First-principles data

## NbTaSi3C5 (P3m1)
vdW-DF-C09 results
remark: doubtful: it includes the strain energy of another functional's geometry
enthalpy of formation: -0.03 eV atom⁻¹

## Hf5Mn4Co (P4/mmm)
MACE-MPA-0 (machine-learned potential) results
K0: 133 GPa

## Sc2Cu2Sn (P4/mbm)
PBEsol results
average volume per atom: 17.4 A^3/atom

## Nb2Cr3Fe (R-3m)
r2SCAN results
remark: doubtful
enthalpy of formation: 0.13 eV atom⁻¹

## TiRu4NiAl2 (R-3m)
RPA@r2SCAN results
enthalpy of formation: -0.50 eV atom⁻¹

## TaPt (Pmma)
optB88-vdW results
K0: 249 GPa

## Mn3FeV2Al2 (Fmmm)
PBEsol results
remark: doubtful
longitudinal sound speed in the polycrystalline material: 7.455 km/s
transverse wave speed cT in a polycrystalline solid: 4.256 km/s
Debye temperature from elastic constants: 620.8 K

## MoSe2 (P-6m2), at 2 GPa
SOGGA11 results
electron effective mass: 0.58 m_0
observed: MoSe2 (1H monolayer, P63/mmc): electron mass 0.8 m_e (monolayer, temperature dependence of Shubnikov-de Haas oscillation amplitude)

## NbSnSe4, sheet, +2% biaxial strain in its plane
PBEsol results
work function: 5.50 eV

## LiTaO2 (R3m)
DD-r2SCANH results
theoretical minimum direct energy gap: 2.907 eV

## NaMoIn2F6 (Fm-3m)
HSE06 results
enthalpy of formation: -2.28 eV atom⁻¹

## C8H18N2Te4 (C2/m)
HSE12s results
theoretical minimum direct energy gap: 1.720 eV

## W2Nb3Ni (Pmmm), on the lattice of W2Mo3Ni
r2SCAN results
density of states within about 0.2 eV of the Fermi energy: 0.830 states/eV per atom

## antifluorite dimagnesium silicide, +2.4% uniaxial strain along [111], other dimensions held
r2SCAN results
strain energy per atom: 4.556 meV per atom
uniaxial stress (+ tensile, − compressive): 2.799 GPa

## ZnMn2SnO6 (R3), no spin
r2SCAN results
length of lattice vector a: 5.076 Å
c-axis lattice parameter: 13.29 Å
mass density: 6.550 g/cm3
⟨dNN⟩: 1.940 Å

## LaNiO2 (R-3m), on the lattice of GdNiO2
HSE06 results
largest atomic spin magnetic moment: 0.930 Bohr magnetons

## TiVO3 (Pm-3m)
r2SCAN results
remark: not the ground state; without LO-TO splitting
highest optical phonon frequency at Γ: 658 1/cm

## C10H14O4Pt (P-1)
HSE06+D3(BJ) results
remark: doubtful
harmonic average of the effective mass of holes over crystal directions: 2.196 m_0

## Li2HfF6 (P-31m)
PET-OMAD-S (machine-learned potential) results
stiffness matrix element C44: 45.50 GPa
Poisson's ratio νH in the Hill approximation: 0.240
longitudinal sound speed in the polycrystalline material: 4.602 km/s
transverse wave speed cT in a polycrystalline solid: 2.691 km/s
Debye temperature from elastic constants: 400.4 K

## MnRh2WO8 (Cmmm), -1.2% biaxial strain in the (100) plane
OFR2 results
magnetization M: 0.26 μ_B/atom

## Hf3O5 (C2/c)
r2SCAN results
remark: doubtful: the average over energy may be far from the value at the Fermi level itself, and can even change the other way
density of states within about 0.4 eV of the Fermi energy: 0.215 states/eV per atom

## Hf6NiBi2 (P-62m)
PET-OMat-S (machine-learned potential) results
average volume per atom: 21.7 A^3/atom

## ordered Hf0.5Zr0.5SeTe (C2/m)
r2SCAN+D3(BJ) results
enthalpy of formation: -1.28 eV atom⁻¹

## Fe5Co2Ni (R3m), +3.6% biaxial strain in the (0001) plane, other dimensions held
HSE06 results
magnetization M: 2.49 μ_B/atom

## La2Fe2Al2C (C2/m)
MACE-MPA-0 (machine-learned potential) results
remark: doubtful: it relaxed to a cell whose proportions differ from the given one's by over 8%
K0: 69 GPa

## H8Mn3P2O12 (P2_1/c)
r2SCAN results
remark: not the ground state
electron effective mass: 0.46 m_0

## tungsten monocarbide (WC) (P4/nmm), +2.25% biaxial strain in the (100) plane
PBEsol results
density of states within about 0.2 eV of the Fermi energy: 0.480 states/eV per atom
Fermi velocity averaged over the Fermi surface: 7.128 10⁵ m/s
strain energy per atom: 17.74 meV per atom
average in-plane stress (tensile positive): 12.28 GPa

## C3H20Cl2N2O5Pt (P-1), at 0.5 GPa
r2SCAN+D3(BJ) results
minimum optical phonon frequency ω_min at the Γ point (imaginary modes negative): -129.3 1/cm

## C6H18N8O6S2 (P-1), -3.6% biaxial strain in the (001) plane
HSEsol results
theoretical minimum direct energy gap: 4.165 eV

## BiGaO3 (R-3c)
PBEsol results
mass density: 9.360 g/cm3
⟨dNN⟩: 2.053 Å
length of lattice vector a: 5.525 Å
c-axis lattice parameter: 13.15 Å
⟨dNN⟩ (Bi site, 3-fold coordination): 2.339 Å

## RbMgBiCl6 (P312), at 3 GPa
PBEsol+D3(BJ) results
theoretical band gap Eg: 3.70 eV

## TaV5O12 (C2/m)
r2SCAN results
⟨dNN⟩ (V site, 6-fold coordination): 1.942 Å